Simulation summary

In the lab, CdSiAs2 (I-42d) shows a band gap of 1.55 eV (chalcopyrite, at Γ).
Q: What does r2SCANh give for chalcopyrite cadmium silicon arsenide (I$\bar{4}$2d, No. 122)?
A: The computed widest gap near the Fermi level is 1.536 eV and the computed gap between filled and empty levels is 1.536 eV.

Task: estimate the HSE06 result for antimony at the germanium position in MgSc$_{2}$GeO$_{6}$ (R3, No. 146) (dopant: Sb, 14.3%).
Answer: computed widest gap near the Fermi level 3.526 eV, computed gap between filled and empty levels 1.401 eV, net spin moment of the cell 1 μB and largest spin moment on one atom 0.207 μB

Task: estimate the RS-DDH result for gold oxychloride (R$\bar{3}$, No. 148).
Answer: computed widest gap near the Fermi level 2.567 eV and computed gap between filled and empty levels 2.567 eV

Task: estimate the HISS result for wurtzstannite CZTS.
Answer: computed widest gap near the Fermi level 1.989 eV and computed gap between filled and empty levels 1.989 eV

Task: estimate the PBEsol+U result for Ba$_{2}$ScAgO$_{4}$ (P4/mmm, No. 123).
Answer: computed widest gap near the Fermi level 2.029 eV and computed gap between filled and empty levels 2.029 eV

Task: estimate the evGW0@r2SCAN result for MgCdS2 (P-4m2).
Answer: computed widest gap near the Fermi level 3.559 eV and computed gap between filled and empty levels 3.559 eV

In experiments on undoped Bi2Se3 (rhombohedral, R-3m), the band gap is 0.3 eV (single crystal).
Task: estimate the RS-DDH result for Ti substituting for Bi in rhombohedral Bi2Se3 (R-3m) (1 in 14) (remark: doubtful: the step to a band edge, which was taken from another method's bands, may not hold here).
Answer: computed widest gap near the Fermi level 0.690 eV

Q: What does HSE06 give for a neutral V-on-Bi antisite (site 2 of 2) in Bi4V2O11 (P-1) (34-atom cell)?
A: The computed widest gap near the Fermi level is 2.912 eV, the computed gap between filled and empty levels is 2.912 eV and the net spin moment of the cell is 2 μB.

Measurements on undoped ZnSiAs2 (chalcopyrite, I-42d) find a band gap of 1.7 eV (300 K, direct).
Q: What does CAM-B3LYP give for iron at the silicon position in chalcopyrite zinc silicon arsenide (I$\bar{4}$2d, No. 122) (1 out of 8) (remark: doubtful: the run may have ended in a false, metastable or unconverged electronic or spin state)?
A: The computed widest gap near the Fermi level is 0.909 eV and the computed gap between filled and empty levels is 0.000 eV.

Q: What does HSE06 give for neutral iodine on the chlorine site in Rb$_{4}$AuI$_{2}$Cl (P2/m, No. 10) (cell size N$_{atoms}$ = 32)?
A: The computed widest gap near the Fermi level is 3.893 eV and the computed gap between filled and empty levels is 3.893 eV.

Task: estimate the HSE06 result for chlorine at the sulfur position in LaAuS$_{2}$ (Pnnm, No. 58) (1 out of 16).
Answer: computed widest gap near the Fermi level 2.286 eV and computed gap between filled and empty levels 0.000 eV

Task: estimate the HSE06+D3(BJ) result for In$_{5}$Ga$_{3}$Se$_{8}$ (Pm, No. 6).
Answer: computed widest gap near the Fermi level 1.204 eV and computed gap between filled and empty levels 1.204 eV

Q: What does GW (G0W0 from r2SCAN) give for Zn$_{10}$STe$_{9}$ (P1, No. 1)?
A: The computed widest gap near the Fermi level is 1.776 eV and the computed gap between filled and empty levels is 1.776 eV.

Q: What does HSEsol give for Ga substituting for Sn in Cs2Au2SnS4 (C2/c) (1 in 4)?
A: The computed widest gap near the Fermi level is 1.575 eV, the computed gap between filled and empty levels is 1.297 eV, the net spin moment of the cell is 1 μB and the largest spin moment on one atom is 0.323 μB.

Task: estimate the HSE06 result for a neutral tin vacancy in SnSi$_{2}$N$_{4}$ (Cc, No. 9) (cell size N$_{atoms}$ = 28) (remark: doubtful).
Answer: computed widest gap near the Fermi level 1.661 eV

Task: estimate the HSE06 result for neutral sulfur on the selenium site in a sheet of Pt$_{2}$S$_{3}$Se (cell size N$_{atoms}$ = 36).
Answer: computed widest gap near the Fermi level 2.453 eV and computed gap between filled and empty levels 2.453 eV

Task: estimate the PBEsol result for bismuth at the strontium position in strontium zirconate (Pnma, No. 62) (1 out of 8).
Answer: computed widest gap near the Fermi level 2.786 eV and computed gap between filled and empty levels 0.560 eV

Q: What does HSE06 give for CaPb7Se8 (Fmm2) (close pair)?
A: The computed widest gap near the Fermi level is 0.957 eV and the computed gap between filled and empty levels is 0.957 eV.

Q: What does HSE06 give for magnesium at the vanadium position in vanadium monoselenide (Cmcm, No. 63) (1 out of 16)?
A: The computed widest gap near the Fermi level is 2.499 eV, the computed gap between filled and empty levels is 2.499 eV, the net spin moment of the cell is 3 μB and the largest spin moment on one atom is 2.627 μB.

Task: estimate the PBEsol result for gold at the beryllium position in chalcopyrite-type BeSiP$_{2}$ (1 out of 16).
Answer: computed widest gap near the Fermi level 0.822 eV and computed gap between filled and empty levels 0.000 eV

Task: estimate the optB86b-vdW result for YSc$_{4}$AlN$_{6}$ (Pmm2, No. 25).
Answer: computed widest gap near the Fermi level 0.207 eV and computed gap between filled and empty levels 0.207 eV

Q: What does r²SCAN give for Ba$_{4}$PtO$_{6}$ (R$\bar{3}$c, No. 167)?
A: The computed widest gap near the Fermi level is 2.214 eV and the computed gap between filled and empty levels is 2.214 eV.

Q: What does optB86b-vdW give for Cu2CdGeTe4 (I-42m)?
A: The computed widest gap near the Fermi level is 0.288 eV and the computed gap between filled and empty levels is 0.000 eV.

Task: estimate the HSE03 result for antimony at the selenium position in Ni$_{3}$Se$_{4}$O$_{10}$Cl$_{2}$ (C2/m, No. 12) (1 out of 8) (remark: not the ground state).
Answer: computed widest gap near the Fermi level 2.599 eV, computed gap between filled and empty levels 1.287 eV, net spin moment of the cell 11 μB and largest spin moment on one atom 1.744 μB

Task: estimate the BEEF-vdW result for a neutral zinc vacancy (next to 3 S and 1 Se) in Be$_{2}$Zn$_{3}$S$_{3}$Se$_{2}$ (R3m, No. 160) (cell size N$_{atoms}$ = 70) (remark: doubtful: the moment doesn't fit the electron count, so bands are partly filled on this k-mesh).
Answer: computed widest gap near the Fermi level 2.320 eV and computed gap between filled and empty levels 0.000 eV

Task: estimate the r²SCAN result for neutral hafnium on the zirconium site (site 2 of 2) in HfZr$_{2}$TiS$_{8}$ (Cm, No. 8) (cell size N$_{atoms}$ = 24).
Answer: computed widest gap near the Fermi level 0.733 eV and computed gap between filled and empty levels 0.733 eV

Task: estimate the PBEsol result for As substituting for Ni in NiTa2O6 (P42/mnm) (1 in 4).
Answer: computed widest gap near the Fermi level 0.744 eV and computed gap between filled and empty levels 0.000 eV

Measurements on undoped WO3 (phase not stated) find a band gap of 2.8 eV (indirect, approximate).
Task: estimate the PBEsol result for Pt substituting for W in tetragonal WO3 (P4/ncc) (1 in 8) (remark: doubtful: the cells may differ in a second way, such as a distortion that only some of them made, so their differences needn't come from the stated change).
Answer: computed widest gap near the Fermi level 0.385 eV and computed gap between filled and empty levels 0.000 eV

In the lab, MgMoO4 (C2/m) shows an optical gap of 4.97 eV (the energy at which the edge's Urbach tails converge, from 100 to 500 K, by optical absorption, on a single crystal).
Q: What does DSH give for Zn substituting for Mo (site 2 of 2) in beta-MgMoO4 (C2/m) (1 in 4)?
A: The computed widest gap near the Fermi level is 4.878 eV, the computed gap between filled and empty levels is 4.878 eV, the net spin moment of the cell is 4 μB and the largest spin moment on one atom is 1.664 μB.

Q: What does HSE06 give for As substituting for Te (next to 3 Cd and 1 Mg) in Mg2Cd2STe3 (P1) (1 in 12)?
A: The computed widest gap near the Fermi level is 1.789 eV and the computed gap between filled and empty levels is 0.000 eV.

Task: estimate the HSE06 result for Rb$_{3}$InI$_{4}$ (Cmmm, No. 65).
Answer: computed widest gap near the Fermi level 3.751 eV and computed gap between filled and empty levels 3.751 eV

Q: What does revM11 give for InAl$_{5}$As$_{4}$Sb$_{2}$ (P3m1, No. 156) (remark: doubtful)?
A: The computed widest gap near the Fermi level is 4.565 eV.